Computed values

formula; symmetry; case; method; remark; result; observed
europium hydride bromide; P4/nmm, No. 129; (100) face, 8.1 Å thick layer; r²SCAN; -; valence band maximum below the vacuum level 2.41 eV; -
V4W3Cr; P4/mmm, No. 123; (110) face, 4.3 Å thick layer; HSE06; -; mean density of states in a window of roughly ±0.2 eV centred on EF 1.120 states/eV per atom; -
KCrSeTe; R3m, No. 160; (11-20) face, 7.9 Å thick layer; r2SCAN+rVV10; -; maximum local spin moment 3.303 μ_B; -
antifluorite dilithium oxide; -; -; B3LYP; -; "calculated maximum gap around the Fermi energy 7.236 eV; calculated energy gap between occupied and unoccupied states 7.236 eV"; band gap = 8.0 eV
ordered Zr0.25Ti1.75C; Pm, No. 6; point defect V_C^× (site 2 of 3), 36-atom supercell, referenced to the pure elements; GGA-PBEsol; -; formation energy E_f 2.93 eV; -
ordered AlAs0.5Sb0.5; P3m1, No. 156; (11-20) face, 8.3 Å thick layer; LDA; doubtful: it includes the strain energy of another functional's geometry; surface energy γ 0.64 J/m2; -
YCuIn5; P4/mmm, No. 123; point defect V_Y^×, 28-atom host supercell; HSEsol; -; mean density of states in a window of roughly ±0.4 eV centred on EF 0.404 states/eV per atom; -
MgAu4Zn2Al; R-3m, No. 166; (10-10) face, 3.9 Å thick layer; r²SCAN; -; mean density of states in a window of roughly ±0.2 eV centred on EF 0.305 states/eV per atom; -
Co3Cu; Pmmn, No. 59; -; HSE06; doubtful: the cell isn't fully relaxed; mean atomic volume 12.1 A^3/atom; -
Rb2K2CdP2; R-3m, No. 166; -; SG4; doubtful: it includes the strain energy of another functional's geometry; E_f -0.24 eV atom⁻¹; -
Hf3Ge2; P4/mbm, No. 127; (101) face, 8.1 Å thick layer; SevenNet-l3i5 (machine-learned potential); -; surface energy γ 1.72 J/m2; -
CaFeNiSi2; I-4m2, No. 119; (100) face, 5.8 Å thick layer; r²SCAN; -; surface energy γ 1.56 J/m2; -
HfNi2Si2; P4/nmm, No. 129; -; vdW-DF2; doubtful: it includes the strain energy of another functional's geometry; E_f -0.42 eV atom⁻¹; -
Ba5ZnIn2; Pbam; -; r²SCAN; -; E_f -0.33 eV atom⁻¹; -
InB5P3As3; Cm, No. 8; point defect V_As^× (next to 4 B), 36-atom supercell, referenced to the pure elements; GGA-PBEsol; -; formation energy E_f 4.01 eV; -
T2-Ta5B2Si; I4/mcm; neutral Si-on-B antisite, 32-atom cell; r2SCAN+SOC; -; mean density of states in a window of roughly ±0.4 eV centred on EF 0.283 states/eV per atom; -